First-principles data

Calculations on ScZr3N [Pm-3m] with DFT-r2SCAN yield a shear modulus of 64 GPa and a Young's modulus of 165 GPa.
Calculations on Sc4SiS2 [Pnma] (nonmagnetic calculation) with DFT-r2SCAN yield a bulk modulus of 90 GPa.
With DFT-r2SCAN, we obtain for the (001) surface of LaTi2Rh2 [I4/mmm] a work function of 2.8 eV.
Calculations on a (11-2) slab of CdSbP [C2] with r²SCAN+rVV10 yield a surface energy of 0.6 J/m².
Calculations on Sr2Ir3O8 [R-3m] with DFT-r2SCAN yield a shear modulus of 45 GPa and a Young's modulus of 120 GPa.
With DFT-r2SCAN, we obtain for Sc3OsO [Cmcm] a formation energy of -1.5 eV per atom.
Measurements on ScBO3 (R-3c) find a bulk modulus of 166 GPa (synchrotron powder XRD in a diamond anvil cell at room temperature). Calculations on scandium orthoborate [Cmcm] with DFT-r2SCAN yield a bulk modulus of 196 GPa.
With r²SCAN+rVV10, we obtain for CaThI6 [P-31c] a formation energy of -1.5 eV per atom.